Computed values

* Ca$_{2}$Pt$_{3}$Au$_{3}$Al$_{4}$ [#65]: optB86b-vdW volume per atom 18.5 Å³/atom
* Ag8Al [I4/mmm]: GFN1-xTB (tight binding) volume per atom 18.5 Å³/atom
* MgTa2C [R-3m]: PET-OMAD-S (machine-learned potential) E$_{form}$ -0.34 eV atom⁻¹
* chalcopyrite zinc tin arsenide: vdW-DF2 volume per atom 28.9 Å³/atom; vs experiment: volume 25.04 Å³/atom (diffraction)
* Ba2Sr2AsBiO [Imm2]: vdW-DF3-opt2 theoretical band gap 0.68 eV
* Sc$_{3}$CoRuNi [#139]: SevenNet-l3i5 (machine-learned potential) incompressibility 122 GPa
* Sn$_{3}$S$_{4}$Te$_{2}$ [#164]: rVV10 min. optical phonon freq. at Γ (imag. as negative) 19.39 cm⁻¹
* AlSeH [#1], at the lattice parameters of GaSeH: G0W0+BSE lowest direct exciton binding energy 0.527 eV, spectral position of the lowest-energy bright exciton 3.532 eV, real part of the complex refractive index at 589 nm with excitonic effects 2.352